formula & space group & case & theory & result & experiment \\
\hline
Cu$_{3}$In$_{2}$Ga & P6/mmm & - & DFT (PBEsol) & density 7.93 g/cm³; states at Fermi level 0.32 per eV per atom & - \\
CsLaGeTe$_{4}$ & P2$_{1}$ & - & r²SCAN+rVV10 & volume 38.8 Å³ per atom & - \\
LiRuIn$_{2}$ & Fm$\bar{3}$m & - & PBEsol with the coupling to phonons & Sommerfeld coefficient γ 6.00 mJ/(mol K²) & - \\
SrTiCl6 & P42/m & - & HSE06 hybrid DFT & computed least direct gap 3.43 eV & - \\
Au$_{2}$HgAs$_{2}$ & Cmcm & - & HSE06 hybrid DFT & computed least direct gap 0.48 eV & - \\
Th$_{2}$Mo$_{2}$C$_{3}$ & C2/m & - & DFT (PBEsol) & mean linear thermal expansion at 300 K in the full quasi-harmonic approximation by PBEsol 4.7 10⁻⁶/K; share of the other modes' expansion at 300 K that stiffening modes cancel, by PBEsol 0.0 %; absolute value of the change of pressure for each kelvin at fixed volume and 300 K by PBEsol 2.34 MPa/K & - \\
Sr$_{3}$InRhO$_{6}$ & R$\bar{3}$c & - & r²SCAN+rVV10 with independent particles and HSE06's gap, at long wavelengths & long-wave birefringence by independent particles 0.136; long-wave refractive index by independent particles 2.08 & - \\
chalcopyrite GaAlAs2 & I-42d & - & optB86b-vdW & density 4.43 g/cm³; energy above competing phases 4 meV/atom & - \\
LaRu$_{2}$P$_{2}$ & I4/mmm & - & r2SCAN meta-GGA & volume 17.8 Å³ per atom & - \\
BaCuGa$_{3}$ & I4mm & - & r²SCAN, for the best-conducting or the mean polarisation & energy of the lowest plasmon for the best-conducting or the mean polarisation 11.89 eV & - \\
LiPd$_{2}$Sn & Fm$\bar{3}$m & - & r2SCAN meta-GGA & density 9.02 g/cm³; energy above competing phases -52 meV/atom; cohesive energy 3.90 eV/atom; states at Fermi level 0.37 per eV per atom & - \\
Zn(OH)F (zinc hydroxide fluoride) & Pnma & - & r2SCAN meta-GGA & volume 9.3 Å³ per atom & volume 9.38 Å³/atom (diffraction) \\
Na$_{2}$NbVO$_{6}$ & R3 & - & r²SCAN, harmonic & lowest optical phonon at Γ (negative if imaginary) by r2SCAN 182 cm⁻¹; highest phonon at Γ without the LO shift by r2SCAN 823 cm⁻¹; lowest phonon among the waves that double the cell (negative if imaginary) by r2SCAN 72 cm⁻¹; most imaginary phonon (negative, or 0 if there is none) by r2SCAN 0 cm⁻¹; top of the phonon spectrum by r2SCAN 847 cm⁻¹; mean phonon frequency by r2SCAN 367 cm⁻¹ & - \\
Mg$_{3}$Hf$_{2}$Zr & P$\bar{3}$m1 & - & DFT (PBEsol) & energy of formation 0.01 eV per atom & - \\
LiP3S2 & P21/m & - & DFT-LDA & depth of absorption at 30.4 nm by TDDFT 328.2 nm; depth of absorption at 58.4 nm by TDDFT 24.6 nm; reflectance at 30.4 nm by TDDFT 0.19 %; reflectance at 58.4 nm by TDDFT 8.6 %; depth of absorption at 30.4 nm over that at 58.4 nm 13.3 & - \\
NaCl-type potassium hydride & - & temperature: 600, bands: hse06, doping: 20 & r²SCAN's bands fitted to HSE06's (with spin-orbit coupling) & band gap of the bands used, in HSE06 with spin-orbit coupling, negative for an overlap 4.50 eV & - \\